Experiment gives HgBr (I4/mmm) a volume of 30.00 Å³/atom (diffraction). Calculations on HgBr (I4/mmm) with rev-vdW-DF2 yield a mean atomic volume of 30.6 A^3/atom.

With DFT-PBEsol, we obtain for Sc2Y2AlN5 (R3m) (pressure: 5 GPa) a mean atomic volume of 11.6 A^3/atom.

With DFT-PBE, we obtain for Ti2HfCN2 (Immm) (pressure: 12 GPa) a mean atomic volume of 10.2 A^3/atom.

Calculations on WSTe (Pm) (-1% equibiaxial strain in (001)) with rev-vdW-DF2 yield a first-shell Te bond distance (max.) of 2.733 Å and a strain perpendicular to the (001) plane of 0.503 %.

Calculations on Ca2WTeO8 (I-4) (-2% biaxial strain in the (100) plane) with DFT-PBEsol yield a mean atomic volume of 12.6 A^3/atom.

When unstrained ScN (Fm-3m) is measured, the Debye temperature is 721 K. With DFT-r2SCAN, we obtain for ScN (Fm-3m) (lattice parameters set to InN values) a ν_H of 0.153, a speed of sound (longitudinal, polycrystalline) of 8.845 km s⁻¹, a shear sound speed (polycrystalline) of 5.662 km s⁻¹ and a θ_D from the mean sound velocity of 794.5 K.

With DFT-PBE, we obtain for CsCl-type RuSi a speed of sound (longitudinal, polycrystalline) of 6.808 km s⁻¹, a shear sound speed (polycrystalline) of 3.501 km s⁻¹ and a θ_D from the mean sound velocity of 500.8 K.

With DFT-PBE, we obtain for Ru2CuAl6 (C2/m) (pressure: 5 GPa) a mean atomic volume of 13.7 A^3/atom.

With DFT-r2SCAN, we obtain for Pb3Si5 (Amm2) (+2.4% shear deformation between [001] and [010]) a density of electronic states g(E) within roughly 0.2 eV on either side of the Fermi level of 0.177 states/eV per atom, a total energy per atom referenced to zero strain of 1.463 meV/atom and a shearing stress (τ) of 0.716 GPa.

Calculations on MgFBr (P63/mmc) with optB88-vdW yield a directionally averaged hole effective mass (harmonic mean) of 1.713 mₑ.

Calculations on Ag2SnBr6 (Fm-3m) with DFT-r2SCAN yield a volumetric mass density of 5.019 g/cm3, a mean nearest-neighbour distance of 2.816 Å, a unit-cell edge length a of 10.25 Å and an average Ag-site bond length (12 nearest neighbors) of 3.624 Å.

Calculations on Cd6S5Te (P3m1) with Stillinger-Weber (force field) yield a G_Hill of 35.86 GPa, a Young's modulus (Voigt–Reuss–Hill average) of 89.43 GPa, a C11 of 109.3 GPa, a C12 of 36.39 GPa, a C13 of 31.72 GPa and a C33 of 112.2 GPa.

With DFT (LDA), we obtain for WNbSe2Te2 (P-6m2) (remark: doubtful: it includes the strain energy of another functional's geometry) a formation energy of -0.50 eV per atom.

Calculations on In2GaAs2Sb (P3m1) (+5.4% shear deformation between [1-100] and [0001]) with PET-OMAD-S (machine-learned potential) yield a total energy per atom referenced to zero strain of 5.004 meV/atom and a shearing stress (τ) of 1.014 GPa.

With DFT-PBEsol, we obtain for Ba2ZrPbO6 (Fm-3m) an electron effective mass m* of 0.37 mₑ.

With MACE-MPA-0 (machine-learned potential), we obtain for Pb2NbTiO6 (P4mm) a G_Hill of 26.51 GPa, a Young's modulus (Voigt–Reuss–Hill average) of 68.97 GPa, a C11 of 178.0 GPa, a C12 of 70.21 GPa, a C13 of 45.81 GPa and a C33 of 36.86 GPa.